We ran r²SCAN on the (0 0 1) face of breyite (calcium metasilicate) (space group P-1) and found that its ionization potential is 6.59 eV.
When vysotskite (palladium(II) sulfide) is calculated with r²SCAN, the crystal density is 6.61 g/cm3, the formation energy with respect to competing phases is -128 meV/atom and the atomization energy per atom is 3.99 eV atom⁻¹. Experimentally, it has a density of 6.7 g/cm³ (tetragonal, 298 K) and a cohesive energy of 3.8 eV per atom.
We ran Boltzmann equation in r²SCAN+rVV10, with In's mass set to 27 on Y3InTe2 (space group Immm) (temperature: 300, mass of: In, mass: 27.0) (remark: without scattering by electrons; metallic, and in good metals electrons carry most of the heat; the lattice part leaves out scattering by electrons, so may be too high) and found that its κ_L along b at 300 K (r2SCAN, phonon BTE, modified mass for one element) is 24.05 W/m-K and its r²SCAN Boltzmann transport lattice thermal conductivity κ_lat along c at 300 K with an artificial mass for one element is 16.09 W/m-K.
We ran r²SCAN on K2SrCdP2 (space group Pmc2_1) and found that its crystal density is 3.48 g/cm3, its formation energy with respect to competing phases is 3 meV/atom and its atomization energy per atom is 2.62 eV atom⁻¹.
When pyrite-type platinum pernitride is calculated with r²SCAN, the shear elastic modulus is 205 GPa and the Young's modulus E is 506 GPa.
We ran r²SCAN on Ca2TiO4 (space group P4_122) and found that its K_0 is 120 GPa.
When Sc3Te2Se2 (space group C2/m) is calculated with r²SCAN, the heat of formation is -1.69 eV atom⁻¹.
We ran r²SCAN on BaGd2S4 (space group Pnma) and found that its shear elastic modulus is 32 GPa and its Young's modulus E is 82 GPa.
When a sodium hexatitanate(1 0 0) slab (space group C2/m) is calculated with r²SCAN, the surface energy γ is 0.72 J m⁻².
We ran r²SCAN on a copper aluminum telluride(1 1 2) slab (space group I-42d) (remark: may be polar) and found that its surface energy γ is 0.52 J m⁻².
We ran r²SCAN+rVV10 on BWO (space group C2/m) and found that its average volume per atom is 13.7 Å³/atom. As measured, Bi2WO6 (C2/m) has a volume of 14.40 Å³/atom (diffraction).
When chalcopyrite cadmium tin phosphide (space group I-42d) is calculated with HSEsol, the total magnetic moment per atom is 0.00 Bohr magnetons per atom.
When Y5SbTe4 (space group I4/m) (element: Te) is calculated with r²SCAN+rVV10, harmonic, the one-dimensional root-mean-square displacement of tellurium at 298 K from dispersion-corrected r2SCAN is 0.0961 Å.
When a CuCd2GaS4(2 1 1) slab (space group I-42m) is calculated with r²SCAN, the surface energy γ is 0.63 J m⁻².
When CsVTeO6 (space group Imma) is calculated with r²SCAN, the K_0 is 137 GPa.
When defect chalcopyrite CdIn2Te4 (space group I-4) is calculated with HSE06, the theoretical band gap E_g is 1.67 eV. Measurements on it find a band gap of 1.26 eV.
When an Y2Ni3Si5(1 3 0) slab (space group Ibam) (no spin) is calculated with r²SCAN, the surface energy γ is 1.61 J m⁻².
When CaAg2Si2 (space group I4/mmm) is calculated with isotropic Eliashberg theory in r²SCAN, the r2SCAN superconducting transition temperature from isotropic Eliashberg theory including any spin-orbit correction is 0.0 K.
When the (010) surface of ZnInGeAs3 (space group Cm) is calculated with r²SCAN, the ionization potential is 5.09 eV.
When a LaGaTe2(0 1 1) slab (space group P2_1/m) is calculated with r²SCAN+rVV10, the ionization potential is 4.80 eV.
We ran HSE06 on 3R-silver indium oxide and found that its theoretical band gap E_g is 1.64 eV. Measurements on it find a band gap of 1.92 eV (α, delafossite).
When KInSe2 (space group I-42d) is calculated with evGW0 from r²SCAN, the minimum direct band gap (evGW0) is 2.94 eV. As measured, KInSe2 (C2/c) has an optical gap of 2.71 eV (at an unstated temperature, from a Tauc plot of absorption, on a film).
We ran r²SCAN on Sc5Se4 (space group I4/m) (remark: the magnetic order is undecided) and found that its maximum atomic magnetic moment μ_max is 0.26 Bohr magnetons, its μ_0M is 0.00 T, its magnitude of the spin polarization at the Fermi level is 0.00 % and its energy of the lowest non-ferromagnetic order relative to the ferromagnetic state is -2 meV per magnetic atom.
We ran r²SCAN's bands fitted to HSE06's (with spin-orbit coupling) on AgMg2GaS4 (space group Pmn21) (temperature: 600, bands: hse06, carriers: holes, doping: 19) and found that its band gap used in the calculation (HSE06 with spin-orbit coupling) is 3.45 eV.
When the (102) surface of Sc3ZrN3 (space group C2/m) is calculated with r²SCAN, the work function φ is 2.40 eV.
When Li2MnV(PO4)2 (space group P21/m) is calculated with Boltzmann equation in r²SCAN, the proportion of κ_L due to wave-like phonon tunnelling at 300 K (Boltzmann equation, r2SCAN) is 18.85 % and the average relative linewidth ⟨Γ/ω⟩ at 300 K from the r2SCAN phonon Boltzmann equation is 6.11 %.
We ran r²SCAN+rVV10 on MnP-type PdGe (space group Pnma) and found that its K_0 is 144 GPa.
When thortveitite-type indium disilicate is calculated with HSE06 (remark: without LO-TO splitting), the ω_max(Γ) is 1156 cm-1. As measured, it has a highest zone-centre phonon of 1175 cm⁻¹ (infrared spectroscopy).
When Cu2CdSnSeS3 (space group Cm) is calculated with Boltzmann equation in r²SCAN, the proportion of κ_L due to wave-like phonon tunnelling at 300 K (Boltzmann equation, r2SCAN) is 2.03 %, the r2SCAN anisotropy ratio (max/min) of the lattice thermal conductivity κ_L at 300 K is 1.22, the smallest principal value of the lattice thermal conductivity tensor at 300 K calculated with the r²SCAN functional is 4.79 W/m-K, the mean fractional phonon linewidth ⟨Γ/ω⟩ at T = 300 K from r²SCAN is 3.2 % and the average lattice thermal conductivity at 300 K from the Boltzmann transport equation with r2SCAN is 5.25 W/m-K.
When orthorhombic ZnSnN2 (space group Pna21) is calculated with perturbation theory (r²SCAN), the ion-clamped dielectric constant passed to AMSET is 7.5.
We ran r²SCAN on SrNiSn (space group P2_1/c) and found that its shear elastic modulus is 24 GPa and its Young's modulus E is 63 GPa.
We ran r²SCAN on CuInSeS (space group I212121) and found that its max. principal κ_L (300 K, BTE, r2SCAN) is 6.46 W/m-K.